Sn2P2S6 in P21/c / r2SCAN / E_form: -0.41 eV/atom
ZrCoBi in F-43m / r2SCAN / E_form: -0.42 eV/atom
YCl3 in C2/m / r2SCAN+rVV10 / E_form: -2.68 eV/atom; vs measured: formation enthalpy = -234.8 kcal/mol (298 K, solution calorimetry)
Sr4SbPO in #107 / r2SCAN+rVV10 / E_form: -1.82 eV/atom
SrAlB3O7 in #67 / r2SCAN / E_form: -2.96 eV/atom
PrFeO3 in #62 / r2SCAN+U / E_form: -2.78 eV/atom; vs measured: formation enthalpy = -1365 kJ/mol (compiled experimental thermochemistry)
Sr7Sn(BO3)6 in #148 / r2SCAN / E_form: -2.95 eV/atom
Pd23Pt6Sb in #139 / r2SCAN / E_form: 0.00 eV/atom
AgAlGeS4 in #82 / r2SCAN / E_form: -0.69 eV/atom
Pr2BiN in #129 / r2SCAN+rVV10 / E_form: -1.39 eV/atom
BaMgCoF6 in C2/c / r2SCAN+U / E_form: -3.45 eV/atom
Ca9In3O2 in #12 / r2SCAN / E_form: -1.22 eV/atom
CmCl3 in P63/m / r2SCAN / E_form: -2.55 eV/atom
SrCa2Ti2O7 in #139 / r2SCAN / E_form: -3.39 eV/atom
MgGa2SiN4 in #121 / r2SCAN / E_form: -0.98 eV/atom
SrCa2S3 in #164 / r2SCAN / E_form: -2.45 eV/atom